## MgZn2Te3 in Cm, +2% uniaxial strain along [100]
PBEsol0 results
calculated bandgap energy: 2.69 eV

## Bi1 O3 Sc1 in P6₃/mmc
rSCAN results
calculated bandgap energy: 2.09 eV

## ScCu3In2O6 in C2/m
WC results
calculated bandgap energy: 1.10 eV

## Ag1 Zn1 in R-3m, using the CuZn cell parameters
PBEsol results
calculated bandgap energy: 0.00 eV
experimental value: unstrained Ag1 Zn1 (phase not stated): band gap = 0 eV (metallic, no gap)

## Mo2 O12 Te1 W1 in Cm, (001) in-plane biaxial strain of -0.5%
HSE06@PBE results
calculated bandgap energy: 2.46 eV

## Li1 O2 Sc1 in P4₁2₁2, using the LiAlO₂ cell parameters
RPBE results
calculated bandgap energy: 4.60 eV

## Be1 F2 in Fm-3m
HSE06@PBE results
calculated bandgap energy: 8.56 eV

## Cd1 F3 H3 Ti1 in Pmmm, -1.2% [010] uniaxial strain
PBEsol results
calculated bandgap energy: 0.00 eV

## Bi1 Li2 Nb1 O6 in R3
HSE06@PBE results
calculated bandgap energy: 2.79 eV

## Cl2 V1 in C2/m
LDA results
calculated bandgap energy: 0.89 eV

## 2H-SnS2 in P-3m1
PBEsol0 results
calculated bandgap energy: 2.59 eV
experimental value: band gap = 2.2 eV (2H, indirect)

## O6 Si2 Zr1 in C222
HSE06@PBE results
calculated bandgap energy: 6.73 eV

## Pb2 Pd1 in I4/mcm, (001) in-plane biaxial strain of +4.5%
r2SCAN results
calculated bandgap energy: 0.00 eV
experimental value: unstrained Pb2 Pd1 (I4/mcm): band gap = 0 eV (a metal, no gap)

## Ir1 Ru1 in P-3m1
PBEsol results
calculated bandgap energy: 0.00 eV

## Hf1 O8 Ti1 Zr2 in Cmm2
GW (G0W0 from PBEsol) results
calculated bandgap energy: 4.30 eV

## ReMoO6 in P4/mmm, +2% biaxial strain in the (001) plane, other dimensions held
PBE results
calculated bandgap energy: 0.00 eV

## Ga5AlN6 in P31m
r2SCAN results
calculated bandgap energy: 2.91 eV

## WOSe in P-6m2, -1.5% uniaxial strain along [0001]
PBE results
calculated bandgap energy: 0.00 eV

## In1 N5 Sc4 in C2/m
PBE results
calculated bandgap energy: 0.74 eV

## rutile TiO₂ in P4₂/mnm, applied [001]–[100] shear of +1.5%
GFN1-xTB (tight binding) results
calculated bandgap energy: 1.49 eV
experimental value: unstrained TiO2 (rutile, P42/mnm): band gap = 3.0 eV

## Ag1 Br6 Cs2 Sb1 in Fm-3m, using the Cs₂AgSbCl₆ cell parameters
PBEsol results
calculated bandgap energy: 0.31 eV
experimental value: unstrained Ag1 Br6 Cs2 Sb1 (double perovskite, Fm-3m): band gap = 1.64 eV (indirect)

## Bi1 Fe2 La1 O6 in R3, (0001) in-plane biaxial strain of +1.6%
r2SCAN results
calculated bandgap energy: 0.54 eV
experimental value: unstrained Bi1 Fe2 La1 O6 (orthorhombic perovskite, Pnma): band gap = 2.17 eV (ceramic, UV-Vis-NIR diffuse reflectance)

## Mo1 S2 Se2 W1 in P-6m2, (0001) in-plane biaxial strain of +3%
GFN1-xTB (tight binding) results
remark: doubtful: it relaxed to a cell whose proportions differ from the given one's by over 8%
calculated bandgap energy: 0.11 eV
experimental value: Mo1 S2 Se2 W1 (alloy, P63/mmc): optical gap = 1.74 eV (nanostructure, UV-Vis absorbance)

## Al2 As1 Sb1 in Pmn2₁, -3% [010] uniaxial strain
HSE06 results
calculated bandgap energy: 1.54 eV